crystal; symmetry; case; method; computed bandgap [eV]; measured
LiZrPdGa; No. 216; keeping the LiZrPdAl lattice; HSE; 1.07; -
BaAgP; No. 187; -; HSE; 0.70; -
Sn3Ge; No. 225; -; vdW-DF-cx; 0.00; -
Mg3ZnSe2Te2; No. 160; keeping the Cd3ZnSe2Te2 lattice; HSE; 2.06; -
K2SnGeTe4; No. 42; -; HSE; 0.95; -
AlB5P5As; Pm; +2% uniaxial strain along [010]; r²SCAN; 0.33; -
MgTe; F-43m; +2% uniaxial strain along [001]; evGW@r2SCAN; 4.37; unstrained MgTe (F-43m): band gap 3.5 eV (quoted in the Experimental column of Table 1)
MgZnO2; No. 123; -; r2SCAN+rVV10; 2.34; Mg0.5Zn0.5O (alloy): band gap 4.5 eV (film, metastable solid solution)
Na2MnSnS4; I-4; +2% biaxial strain in the (001) plane; PBE0; 3.67; unstrained NaSn0.5Mn0.5S2 (alloy, trigonal, R-3m): band gap 0.7 eV
B3P2Bi; No. 156; -; HSE; 0.00; -
Mg2La3Ga; No. 65; -; HISS; 0.00; -
CrC2; P6/mmm; on the lattice of CrB2; HSE; 0.00; -